DFT results

According to B3LYP, a neutral P-on-Cr antisite (PCr) in CrPS4 (chromium phosphorus tetrasulfide) (C2/m, monoclinic) (36-atom host supercell) has a theoretical maximum gap around the Fermi energy of 2.155 eV, a theoretical E_gap (HOMO-LUMO) of 2.155 eV, a net spin magnetisation per cell of 15 Bohr magnetons and a largest on-site spin moment of 3.007 Bohr magnetons. Experimentally, undoped CrPS4 (C2/m) has an optical gap of 1.4 eV (optical absorption edge).

At the PBE0@PBE level, a neutral O vacancy (VO) (site 4 of 8) in SnGeSi6O16 (C2, monoclinic) (24-atom host supercell) shows a theoretical maximum gap around the Fermi energy of 6.938 eV and a theoretical E_gap (HOMO-LUMO) of 6.938 eV.

According to PBE+D3(BJ), Pb substituting for In (site 1 of 2) in InGa2N3 (Cm) (1 in 4) has a theoretical maximum gap around the Fermi energy of 0.315 eV and a theoretical E_gap (HOMO-LUMO) of 0.000 eV.

According to HSE06+D3(BJ), a neutral In-on-Ga antisite (site 3 of 5) in Ga5InAs6 (P3m1) (36-atom cell) has a theoretical maximum gap around the Fermi energy of 0.925 eV and a theoretical E_gap (HOMO-LUMO) of 0.925 eV.

At the HSE06 level, a neutral Pb vacancy (VPb) in Pb2ScNbO6 (PSN) (Amm2, orthorhombic) (30-atom host supercell) shows a theoretical maximum gap around the Fermi energy of 1.972 eV and a theoretical E_gap (HOMO-LUMO) of 1.503 eV. Experimentally, undoped Pb2ScNbO6 (alloy, Pm-3m) has a band gap of 3.2 eV (optical absorption edge).

At the PBEsol level, Al6PAs2Sb3 (P3m1) shows a theoretical maximum gap around the Fermi energy of 0.428 eV and a theoretical E_gap (HOMO-LUMO) of 0.428 eV.

According to HSE06@PBE, ordered ZnS0.6Se0.4 (Cm, monoclinic) has a theoretical maximum gap around the Fermi energy of 2.660 eV and a theoretical E_gap (HOMO-LUMO) of 2.660 eV.

According to PBE, an As atom occupying a S lattice site (AsS) (site 2 of 3) in ordered HfS1.75Se0.25 (P3m1, trigonal) (1/21 substitution) has a theoretical maximum gap around the Fermi energy of 0.532 eV and a theoretical E_gap (HOMO-LUMO) of 0.000 eV.